## NaSc6RuI12 (P1)
r2SCAN+rVV10 results
calculated energy gap: 0.6 eV

## LaBiGa2O6 (Cmc21)
DD-RSH-CAM with spin-orbit coupling results
calculated energy gap: 5.0 eV

## V3Cr2Sc3Co4O16 (P2)
DFT-HSE06 results
calculated energy gap: 2.8 eV

## ThBeN2 (Cmcm)
DFT-r2SCAN results
calculated energy gap: 0.2 eV

## W3TaNaO12 (C2)
DFT-HSE06 results
calculated energy gap: 3.2 eV

## Lu2O2S (lutetium oxysulfide) (P63/mmc)
DFT-HSE06 results
calculated energy gap: 4.0 eV
measured: Lu2O2S (P-3m1): optical gap 4.48 eV (at an unstated temperature, by diffuse reflectance, on a powder)

## MgCs2I2Cl2 (I4/mmm)
DFT-r2SCAN results
calculated energy gap: 4.1 eV

## IrBa4O7 (P-1)
DFT-HSE06 results
calculated energy gap: 2.2 eV

## MgCaBa3Si2N6 (Fdd2)
DFT-HSE06 results
calculated energy gap: 2.9 eV

## MgSe (P63/mmc)
DFT-HSE06 results
calculated energy gap: 2.9 eV
measured: MgSe (zincblende, F-43m): band gap 4.0 eV

## Si24O47 (P2)
DFT-HSE06 results
calculated energy gap: 6.5 eV

## Sc2Zn8Mg29O40 (Pmm2)
DFT-r2SCAN results
calculated energy gap: 2.5 eV

## Al14Sr12O32Te (I-4)
DFT-HSE06 results
calculated energy gap: 2.5 eV

## AlNdCaO4 (I4mm)
DFT-HSE06 results
remark: 4f levels left out
calculated energy gap: 4.6 eV

## InBe2LiSe4 (I-4)
DFT-HSE06 results
calculated energy gap: 2.8 eV

## A-type yttrium oxide
G0W0 with spin-orbit coupling results
calculated energy gap: 6.3 eV
measured: Y2O3 (Ia-3): band gap 5.6 eV (approximate)

## TaPb3F11 (Cmcm)
r2SCAN+rVV10 results
calculated energy gap: 5.4 eV

## Be2MgF6 (C2)
HSEsol results
calculated energy gap: 9.7 eV

## AlBiSr2S5 (Pnma)
r2SCAN+rVV10 results
calculated energy gap: 2.8 eV

## LiP3H2 (Cc)
DFT-HSE06 results
calculated energy gap: 2.9 eV

## Re2O7 (Cmc21)
DFT-HSE06 results
calculated energy gap: 3.3 eV

## ordered Cs0.5Na0.5Se (Pmc21)
DFT-HSE06 results
calculated energy gap: 2.0 eV

## Mg3Ca3Ag4Li2F18 (P4/mbm)
DFT-HSE06 results
calculated energy gap: 4.3 eV

## Na2GeSe3 (P21/c)
DFT-HSE06 results
calculated energy gap: 2.7 eV
measured: band gap 2.6 eV (absorption edge in optical transmission)

## Au17InAl18S36 (Amm2)
B3LYP results
calculated energy gap: 1.6 eV

## Ti5Au4C4 (R-3m)
DFT-r2SCAN results
calculated energy gap: 0.0 eV

## rorisite (CaClF) (P4/nmm)
DFT-HSE06 results
calculated energy gap: 7.3 eV

## Ag3S (P-31m)
DFT-HSE06 results
calculated energy gap: 0.0 eV

## Al35GdN36 (P3m1)
DFT-HSE06 results
calculated energy gap: 5.2 eV

## CmHf6N9 (R-3)
DFT-HSE06 results
calculated energy gap: 2.6 eV

## Cr3In2O12 (P213)
DFT-HSE06 results
calculated energy gap: 4.0 eV

## Al2Si2O7 (C2/m)
DFT-HSE06 results
calculated energy gap: 7.3 eV